Calculated properties

Within rev-vdW-DF2, phosphorus(III) oxide in P2₁/m is found to have a volume of 15 Å³/atom. When it is measured, the volume is 16.60 Å³/atom (diffraction).
TiMoCo₆ in P6̄m2 was studied in r²SCAN, where its volume equals 11 Å³/atom.
Within PET-OMAD-S+D3(BJ) (machine-learned potential), tetragonal BiOBr in P4/nmm (-1.5% biaxial strain in the (001) plane) (remark: doubtful: it relaxed to a cell whose proportions differ from the given one's by over 8%) is found to have an energy relative to the unstrained cell of 4.200 meV/atom and a mean in-plane stress, positive in tension of -2.191 GPa.
Al₉Tl₃N₂ in P3̄m1 was studied in SevenNet-l3i5 (machine-learned potential), where its formation energy equals 0.1 eV/atom.